Ge1 Ir1 Si1 in P63/mmc / PET-MAD-S 1.6 (machine-learned potential) / lowest optical phonon frequency at Γ (imaginary shown as negative): -141.7 cm^-1
V2WMoSe8 in P-6m2 / rev-vdW-DF2 / formation energy: -0.67 eV/atom
L12 LuGa3 / PBEsol / average volume per atom: 17.8 Å3/atom [observed: volume 18.11 Å³/atom (diffraction)]
2H-Si0.5Ge0.5 / PBEsol / calculated minimum vertical band gap: 0.388 eV